Simulation summary

With PET-OMat-S (machine-learned potential), we obtain for ZnCr2Te4 (Fd-3m) (remark: without LO-TO splitting) an ω$_{max}$(Γ) of 244 cm^-1.

Calculations on chalcopyrite MgSnAs$_{2}$ (I-42d) with GLLB-SC yield a theoretical direct band gap of 1.363 eV.

With rev-vdW-DF2, we obtain for hexagonal Mo$_{3}$HfS$_{8}$ (P-6m2) a heat of formation of -1.1 eV/atom.

Calculations on orthorhombic CdZn$_{6}$O$_{7}$ (Imm2) (+0.8% (010) biaxial strain) with DFT-PBEsol yield an electron band mass of 0.07 m_0.

With PBEsol+SOC, we obtain for orthorhombic nickel germanide (Pnma) (under 9 GPa) a density of states N(E) averaged over approximately E$_{F}$ ± 0.2 eV of 0.264 states/eV per atom.

With DFT-PBEsol, we obtain for alpha-cristobalite germanium dioxide (P4$_{1}$2$_{1}$2) a theoretical direct band gap of 3.379 eV. When GeO2 (rutile, P42/mnm) is measured, the band gap is 4.68 eV (10 K, optical absorption).

With MACE-MPA-0+D3(BJ) (machine-learned potential), we obtain for rhombohedral Zn$_{3}$InGaO$_{6}$ (R3m) a heat of formation of -1.6 eV/atom.

With DFT-PBE, we obtain for cubic ordered Ta$_{0.75}$Nb$_{0.25}$C (Pm-3m) (remark: doubtful) a density of states N(E) averaged over approximately E$_{F}$ ± 0.2 eV of 0.342 states/eV per atom.

With RPBE, we obtain for monoclinic Mo$_{3}$Ag (P2/m) a volume of 16 Å³ per atom.

With DFT-PBE, we obtain for tetragonal Fe$_{2}$PtPd (P4/mmm) (in the ferromagnetic phase) a magnetic moment of 1.7 μ_B/atom.

With DFT-PBE, we obtain for Sc2Ge2Se5 (P-3m1) (remark: doubtful: it includes the strain energy of another functional's geometry) a heat of formation of -1.0 eV/atom.

Calculations on In2Ga3N5 (C2) with HSE06@PBE yield a theoretical bandgap of 1.7 eV. Experimentally, In2Ga3N5 (alloy, P63mc) has a band gap of 2.05 eV (film, optical transmission).